crystal & symmetry & system & method & remark & result & experimental value \\
\hline
Cd5STe4 & R3m & -0.8% uniaxial strain along [11-20] & PET-OMat-S (machine-learned potential) & - & energy relative to the unstrained cell 0.274 meV/atom; uniaxial stress, positive in tension -0.314 GPa & - \\
Nb3Rh & Pm-3n & - & PW91 & - & density of states within about 0.2 eV of the Fermi level 0.784 states/eV per atom & - \\
α-quartz silicon(IV) oxide & P3_221 & (0001) biaxial strain, ε = -1.2% & PBEsol & doubtful & hole mass (harmonic mean over directions) 3.313 m_e & - \\
orthorhombic MnFe2Pt3Ni6 & Pmm2 & (100) biaxial strain, ε = +2.4% & AM05 & - & density of states within about 0.4 eV of the Fermi level 0.864 states/eV per atom; spin polarisation near the Fermi level -35.45 %; largest spin moment on one atom 3.431 μB & - \\
tetragonal Ba2ZrSnO6 & P4/mmm & - & GW (G0W0 from PBE) & - & calculated smallest direct gap 5.306 eV & BaZr0.5Sn0.5O3 (alloy, Pm-3m): band gap 4.2 eV (UV-vis diffuse reflectance at room temperature) \\
rhombohedral Ga4TeSe2S & R3m & -2.25% [11-20] uniaxial strain, lateral dimensions fixed & PBE+D3(BJ) & - & calculated band gap 0.23 eV & - \\
hexagonal MgIr6Ga6 & P6/mmm & - & SCAN & - & calculated band gap 0.00 eV & - \\
HfZr3C4 & C2/m & -3% biaxial strain in the (010) plane & SCAN & - & density of states within about 0.2 eV of the Fermi level 0.128 states/eV per atom & - \\
rhombohedral Sn2Si3CGe4 & R3m & (0001) biaxial strain, ε = -1.5% & PBE & - & volume 21.8 Å³/atom & - \\
hexagonal Na4CaCS & P-6m2 & +3% shear, axes [11-20] and [0001] & WC & doubtful & density of states within about 0.2 eV of the Fermi level 0.124 states/eV per atom & - \\
trigonal Ga4Al2P3As3 & P3m1 & keeping the In4Al2P3As3 lattice & PBE & - & elastic constant C44 31.00 GPa; Poisson's ratio (Hill average) 0.083; longitudinal speed of sound in a polycrystal 4.717 km/s; transverse speed of sound in a polycrystal 3.182 km/s; elastic Debye temperature 349.4 K & - \\
indium monophosphide & - & - & GW (G0W0 from PBE) & - & calculated smallest direct gap 1.100 eV & band gap 1.41 eV (zincblende, 0 K) \\